First-principles data

YS in Fm-3m was studied in a learned potential, at 300 K with vibrations, on a structure that the potential relaxed and DFT didn't, where its volume at 300 K with vibrations by a learned potential equals 20.69 Å³ per atom. As measured, it has a volume of 20.65 Å³/atom (diffraction). Within DFT-r2SCAN, triclinic W2Bi3SbO12 in P1, no. 1 is found to have a shear modulus of 44 GPa and a Young's modulus of 105 GPa.